Computed values

At the r2SCAN+D3(BJ)-ATM level, rhombohedral ordered In0.75Ga0.25Se [R3m] shows a calculated VBM–CBM gap of 0.80 eV.
According to hybrid DFT (HSE06), Ti3W2 [R-3m] has a calculated VBM–CBM gap of 0.00 eV.
According to hybrid DFT (HSE06), HfTiAl2 [P4/mmm] (+4.5% shear strain between [001] and [110]) has a calculated VBM–CBM gap of 0.00 eV.
According to hybrid DFT (HSE06), triclinic AlInAg2O2Se2 [P1] has a calculated VBM–CBM gap of 1.17 eV.
According to HSE06+D3, monoclinic Zr2HfS4Se2 [Cm] has a calculated VBM–CBM gap of 1.54 eV.
According to DFT (r2SCAN), tetragonal YAg5As (yttrium silver arsenide) [P4/mmm] has a calculated VBM–CBM gap of 0.00 eV.
In experiments on RbYS2 (R-3m), the band gap is 4.04 eV (doped, band edge in photoluminescence excitation). According to DFT (LDA), RbYS2 [P63/mmc] has a calculated VBM–CBM gap of 2.18 eV.
According to DFT (r2SCAN), monoclinic intermetallic Sr5CaAg4Hg2 [C2/m] has a calculated VBM–CBM gap of 0.00 eV.
At the DFT (r2SCAN) level, monoclinic SrSbN [P21/m] shows a calculated VBM–CBM gap of 0.00 eV.
According to vdW-DF-cx, tetragonal Nb3Mo3N4 (niobium molybdenum nitride) [P4mm] has a calculated VBM–CBM gap of 0.00 eV.
At the DFT (r2SCAN) level, rhombohedral Sr2ScNbO6 (strontium scandium niobium oxide) [R-3] shows a calculated VBM–CBM gap of 3.54 eV.
At the hybrid DFT (HSE06) level, C3Ge3Si2 [Pmm2] shows a calculated VBM–CBM gap of 0.00 eV.
According to GLLB-SC, orthorhombic Li2Na2Cs4TeSe3 [Fmm2] (at a pressure of 1.5 GPa) has a calculated VBM–CBM gap of 4.96 eV.
According to MS0, tetragonal Ag2ZnPbS4 (silver zinc lead sulfide) [I-4] has a calculated VBM–CBM gap of 0.00 eV.
At the DFT (PBEsol) level, rhombohedral barium bismuth oxide (BaBiO3) [R3] shows a calculated VBM–CBM gap of 1.58 eV.
According to rev-vdW-DF2, orthorhombic PbGeS2 [Amm2] has a calculated VBM–CBM gap of 0.71 eV.
At the PBEsol+DMFT level, monoclinic Y3ZrTi2N6 (yttrium zirconium titanium nitride) [C2/m] shows a calculated VBM–CBM gap of 0.00 eV.
At the r2SCAN+SOC level, triclinic Hf3Ca3Sb2P4 [P-1] shows a calculated VBM–CBM gap of 0.00 eV.
According to hybrid DFT (HSE06), trigonal ordered Mg0.25Cd0.75Te [P3m1] has a calculated VBM–CBM gap of 1.84 eV.
According to DD-r2SCANH+SOC, Hf2TiO6 [P-3m1] has a calculated VBM–CBM gap of 4.59 eV.
At the r2SCAN+rVV10 level, orthorhombic Zn3MgS2Se2 [Amm2] shows a calculated VBM–CBM gap of 2.31 eV.
At the hybrid DFT (HSE06) level, rhombohedral Al5Ga2As5P2 [R3m] shows a calculated VBM–CBM gap of 2.10 eV.
In experiments on unstrained MgSe (zincblende, F-43m), the band gap is 4.0 eV. At the SCAN+rVV10 level, rock-salt MgSe [Fm-3m] (+1.8% shear strain between [110] and [001]) shows a calculated VBM–CBM gap of 2.32 eV.
According to HISS, rhombohedral Sc4S (scandium sulfide) [R-3m] (at a pressure of 1 GPa) has a calculated VBM–CBM gap of 0.00 eV.
At the DFT (LDA) level, orthorhombic ordered Mg0.75Zn0.25O [Pmm2] (at a pressure of 4 GPa) shows a calculated VBM–CBM gap of 2.05 eV.
At the DFT (r2SCAN) level, rhombohedral CoZrGe2Si2 [R3m] shows a calculated VBM–CBM gap of 0.00 eV.
According to DFT (r2SCAN), InGa6P7 [R3m] has a calculated VBM–CBM gap of 1.54 eV.
At the DFT (r2SCAN) level, cubic Li3SeH [Pm-3m] shows a calculated VBM–CBM gap of 4.37 eV.
According to HISS, triclinic ordered Zr0.5Ti0.5Se2 [P-1] (remark: doubtful: this method may have relaxed the cell to another structure than the given one) has a calculated VBM–CBM gap of 1.33 eV.
At the DSH level, cubic intermetallic MgTiIrAl [F-43m] shows a calculated VBM–CBM gap of 1.36 eV.
According to hybrid DFT (HSE06), tetragonal ordered InP0.2Sb0.8 [I-4] has a calculated VBM–CBM gap of 0.44 eV.
At the hybrid DFT (HSE06) level, cubic intermetallic GaAg3 [Pm-3m] shows a calculated VBM–CBM gap of 0.00 eV.